Simulation summary

CHGNet 0.3.0 (machine-learned potential) gives ZnAl2O4 spinel (Fd-3m) a V/N of 10 Å3/atom. Experimentally, it has a volume of 9.44 Å³/atom (diffraction).